Calculated properties

| formula | space group | system | theory | remark | result | experiment |
|---|---|---|---|---|---|---|
| HfZrTi2Si8 (hafnium zirconium titanium silicide) | No. 8 | under biaxial strain of +1.6% in the (001) plane | PET-OMAD-S (machine-learned potential) | - | strain energy 6.694 meV/atom; avg. in-plane stress (+ = tension) 4.410 GPa | - |
| LiSbS2 | No. 166 | +2% strain applied along the [11-20] axis | PET-OMat-S+D3(BJ) (machine-learned potential) | - | cell volume per atom 19.6 Å³ per atom | - |
| hexagonal WC | No. 187 | - | r2SCAN | - | DOS within ~0.2 eV of EF 0.129 states/eV per atom; Hill shear modulus 296.9 GPa; VRH Young's modulus 715.3 GPa; elastic tensor component C11 736.8 GPa; elastic tensor component C12 241.2 GPa; elastic tensor component C13 174.9 GPa | shear modulus 265 GPa, Young's modulus 720 GPa (298 K), C11 720 GPa (single crystal), C12 254 GPa (single crystal), C13 267 GPa (single crystal) |
| CaIn2Se4 (calcium indium selenide) | No. 39 | - | PBEsol | - | theoretical energy band gap 1.32 eV | - |
| Pt-Sn compound PtSn4 | No. 68 | ε_biax = +1.5% in the (001) plane, all other strains zero | LDA | - | DOS within ~0.2 eV of EF 0.337 states/eV per atom; strain energy 5.273 meV/atom; avg. in-plane stress (+ = tension) 2.436 GPa | - |
| PbSnAs2 | P-6m2 | on the lattice of PbSnSb2 | LDA | doubtful | DOS within ~0.2 eV of EF 0.414 states/eV per atom | - |
| KTlCl2 | P-3m1 | - | PBEsol | - | E_f -1.45 eV/atom | - |
| MgZnSe2 | P3m1 | +1% uniaxial strain along [1-100] | PBE | - | strain energy 0.395 meV/atom; stress along the uniaxial loading direction (positive for tension) 0.551 GPa | - |
| wurtzite InAs | No. 186 | - | PET-OMAD-S (machine-learned potential) | - | E_f -0.19 eV/atom | InAs (F-43m): formation enthalpy -0.304 eV/atom (298 K) |
| MnO2 | P42nm | - | PBE | - | orientationally averaged effective hole mass (harmonic average) 2.122 m_0; maximum site-projected spin moment 2.211 μB | MnO2 (P42/mnm): ordered moment 2.34 μB (for Mn) |
| Td-WTe2 | - | sheared by +0.75% between the [010] and [100] axes | r2SCAN+D3(BJ) | - | DOS within ~0.4 eV of EF 0.245 states/eV per atom | - |
| Al3PAs2 | No. 156 | fixed Ga3PAs2 cell | rSCAN | - | conduction-band effective mass 0.32 m_0 | - |
| ZrTiO4 | P-4m2 | - | TPSS | doubtful | conduction-band effective mass 1.08 m_0 | - |
| CdZnGa4O8 (cadmium zinc gallium oxide) | No. 216 | - | optB88-vdW | - | conduction-band effective mass 0.20 m_0 | - |
| Ti4NbN5 | C2/m | - | PET-OMAD-S (machine-learned potential) | - | cell volume per atom 9.5 Å³ per atom | - |
| BaSrTi2O6 (barium strontium titanium oxide) | No. 160 | - | LDA | - | lattice parameter a 5.514 Å; c lattice constant 13.52 Å; ρ 5.831 g/cm3 | - |